Simulation summary

We ran GGA-PBEsol on intermetallic Ta2CoAg (space group Pmm2, #25) and found that its volume per atom is 15 Å3/atom. When C5H4N2O2 (space group P21/m, #11) is calculated with LDA, the volume per atom is 8 Å3/atom. In experiments on it, the volume is 10.17 Å³/atom (293 K, diffraction). When antiperovskite Ba3SnO (space group Pm-3m, #221) is calculated with mBEEF, the volume per atom is 33 Å3/atom. Experimentally, it has a volume of 32.34 Å³/atom (diffraction). We ran r²SCAN on LaTaN2O (space group Fmmm, #69) (relaxed from Fmmm) and found that its volume per atom is 13 Å3/atom. We ran PET-OMat-S (machine-learned potential) on In2B2As3Bi (space group Fmm2, #42) and found that its volume per atom is 23 Å3/atom. When cesium silver oxide (CsAgO) (space group I4/mmm, #139) is calculated with r²SCAN, the volume per atom is 27 Å3/atom. When it is measured, the volume is 26.96 Å³/atom (diffraction). When tin germanide (SnGe11) (space group C222, #21) is calculated with r²SCAN, the volume per atom is 24 Å3/atom. When intermetallic Mg5NiIn (space group P4/mmm, #123) ((001) in-plane biaxial strain of -0.75%) is calculated with PET-OMat-S (machine-learned potential), the volume per atom is 21 Å3/atom.